Computed values

- F2 Fe1 [C2/m, no. 12]: r2SCAN+U calculated least direct gap 3.06 eV
- CsH7 [P213]: hybrid DFT (HSE06) calculated least direct gap 4.36 eV
- Cs2AgAsCl6 [P4mm]: hybrid DFT (HSE06) calculated least direct gap 1.19 eV
- Cl6 K1 Mg1 Y1 [P312, no. 149]: r2SCANh calculated least direct gap 6.16 eV, density 2.26 g/cm³, energy above competing phases 64 meV/atom
- CsCuF4 [I4/mcm]: hybrid DFT (HSE06) calculated least direct gap 4.11 eV
- K2 P4 S11 [P1, no. 1]: hybrid DFT (HSE06) calculated least direct gap 2.74 eV
- Cl3 Cs1 Cu2 [Cmcm, no. 63]: hybrid DFT (HSE06) calculated least direct gap 3.69 eV [experiment: Cl3 Cs1 Cu2 (Cmcm): optical gap 4.33 eV (film, 90 K, optical absorption)]
- Ni1 O3 Ti1 [C2, no. 5]: r2SCAN+U calculated least direct gap 3.00 eV